How well do first-principles methods describe RbCaF3 (Pm-3m)?

### Transverse speed of sound
| source | value | notes |
|---|---|---|
| LDA | 2.922 km/s | calculated |
| PBE+D3 | 3.009 km/s | calculated |
| r2SCAN | 2.94 km/s | calculated |
| PBE | 2.821 km/s | calculated |
| PET-OMat-S (machine-learned potential) | 2.814 km/s | calculated |
| PBEsol | 2.859 km/s | calculated |
| PET-MAD-S 1.6+D3(BJ) (machine-learned potential) | 2.805 km/s | calculated |
| expt. | 2.821 km/s | perovskite, 298 K, Hill average of measured single-crystal constants, ultrasonic pulse |

### Density
| source | value | notes |
|---|---|---|
| r2SCAN | 3.44 g/cm³ | calculated |
| r²SCAN0 | 3.47 g/cm³ | calculated |
| r²SCAN+rVV10 | 3.5 g/cm³ | calculated |
| PBE | 3.29 g/cm³ | calculated |
| HSE06 | 3.37 g/cm³ | calculated |
| expt. | 3.429 g/cm³ | cubic perovskite, 298 K, X-ray density |

### Bulk modulus
| source | value | notes |
|---|---|---|
| PET-OMat-S (machine-learned potential) | 47.69 GPa | calculated |
| optB88-vdW | 54.4 GPa | calculated |
| PBEsol | 52.7 GPa | calculated |
| PBE | 47.3 GPa | calculated |
| HSEsol | 55.2 GPa | calculated |
| PBE+D3 | 50.2 GPa | calculated |
| LAK | 59.7 GPa | calculated |
| revPBE+D3 | 45.5 GPa | calculated |
| BLYP | 45.6 GPa | calculated |
| LDA | 63.8 GPa | calculated |
| PBE0 | 50.9 GPa | calculated |
| B3LYP | 49.4 GPa | calculated |
| r2SCAN | 55.1 GPa | calculated |
| HSE06+D3 | 55.4 GPa | calculated |
| expt. | 50.33 GPa | cubic perovskite, 298 K, adiabatic, from single-crystal elastic constants, ultrasonic pulse |
| expt. | 50 GPa | 295 K, high-pressure neutron powder diffraction |